First-principles data

Compound & Symmetry & Functional & Cell volume per atom [Å3/atom] & expt. \\
\hline
cubic AgO$_{3}$Sb & Fd$\bar{3}$m & PBEsol & 14 & volume 13.44 Å³/atom (298 K, diffraction) \\
monoclinic MnO$_{3}$Si & P2$_{1}$/c & HSEsol & 11 & volume 11.39 Å³/atom (diffraction) \\